When LaCO [C2/m, No. 12] is calculated with r2SCAN+rVV10, the ΔHf is -2.15 eV atom⁻¹. Measurements on LaCO (C2/m) find a formation enthalpy of -1339 kJ/mol for La2O2C2 (CO equilibrium pressure over La2O3 + C).
When YSe2F [P4/nbm, No. 125] is calculated with r2SCAN+rVV10, the total magnetic moment per atom is 0.00 μB/atom.
When VTaTi2N6 [P4mm, No. 99] is calculated with r2SCAN meta-GGA, the total magnetic moment per atom is 0.00 μB/atom.
We ran r2SCAN+U on TcTi2Sr3O9 [P-3m1, No. 164] and found that its largest atomic magnetic moment is 1.54 Bohr magnetons, its magnetization is 0.00 T and its min(E_non-FM) − EFM is -75 meV per magnetic atom.
We ran r2SCAN+U on FeCuBaF6 [P2_1/c, No. 14] and found that its cell volume per atom is 14.3 Å³/atom.
We ran r2SCAN+rVV10 on VCu3S3 [R3c, No. 161] and found that its largest atomic magnetic moment is 1.76 Bohr magnetons, its magnetization is 0.20 T, its magnitude of the spin polarization at the Fermi level is 100 % and its min(E_non-FM) − EFM is 22 meV per magnetic atom.
We ran r2SCAN meta-GGA on MoLa3O6 [P1, No. 1] and found that its total magnetic moment per atom is 0.00 μB/atom.
When GaLa2Si [P2_1/m, No. 11] is calculated with HSE06 hybrid DFT, the calculated Eg is 0.00 eV.
We ran r2SCAN meta-GGA on FeSrAsO [P4/nmm, No. 129] and found that its ΔHf is -1.34 eV atom⁻¹.
We ran r2SCAN meta-GGA on V2NbAs3 [P-6m2, No. 187] and found that its ΔE vs. competing phases is 8 meV atom⁻¹ and its density of states at the Fermi level is 0.32 per eV per atom.
When a (10-1) slab of HgGeSe [P2_1/m, No. 11] is calculated with r2SCAN+rVV10, the surface energy per unit area is 0.38 J/m².
We ran r2SCAN meta-GGA on Ru4Fe3Cr [P4/mmm, No. 123] and found that its shear elastic modulus is 107 GPa and its modulus of elasticity is 277 GPa.
We ran r2SCAN+rVV10, calibrated on ZrSnW2N6 [R3] (element: Sn) and found that its IS (119Sn) is 1.71 mm/s.
We ran r2SCAN+DMFT at 600 K, paramagnetic on copper metaborate [I-4, No. 82] (double counting: following, bands: r2scan, kelvin: 600) and found that its largest PM-state long-lived site magnetic moment along one axis calculated with DMFT is 0.91 Bohr magnetons and its largest DMFT instantaneous local moment m_inst along the spin quantisation axis is 0.96 Bohr magnetons.
We ran r2SCAN+U on LiCrB2O6H [Cc, No. 9] and found that its ΔHf is -2.21 eV atom⁻¹.
We ran r2SCAN meta-GGA on Th4Mn2Ni8Be3Si3As4N4 [I4/mmm] and found that its incompressibility is 108 GPa.
When VRhOF4 [Cc, No. 9] is calculated with r2SCAN+U, the cell volume per atom is 11.6 Å³/atom.
We ran r2SCAN meta-GGA on spinel Rh2CoS4 and found that its largest atomic magnetic moment is 2.13 Bohr magnetons, its magnetization is 0.00 T and its min(E_non-FM) − EFM is -98 meV per magnetic atom.
We ran r2SCAN meta-GGA on MoSrSiO6 [P-31c, No. 163] and found that its density is 4.48 g/cm3, its ΔE vs. competing phases is 186 meV atom⁻¹ and its cohesion energy is 5.91 eV atom⁻¹.
We ran r2SCAN+rVV10 on InPd3As3 [Cmc2_1, No. 36] and found that its total magnetic moment per atom is 0.00 μB/atom.
When Ta3N4 [I4/mmm, No. 139] is calculated with r2SCAN meta-GGA, the cell volume per atom is 11.2 Å³/atom.
When V2CuO5 [Pmmn, No. 59] is calculated with r2SCAN+U, the total magnetic moment per atom is 0.00 μB/atom.
We ran r2SCAN+U on double perovskite strontium iron tungstate and found that its largest atomic magnetic moment is 3.45 Bohr magnetons, its magnetization is 0.00 T and its min(E_non-FM) − EFM is -8 meV per magnetic atom. In experiments on Sr2FeWO6 (P21/c), the ordered moment is 3.86 μB (for Fe, 10 K, neutron powder diffraction).
When Co4Ni8Zn3Ga [Pm-3m] is calculated with r2SCAN meta-GGA, the calculated Eg is 0.00 eV.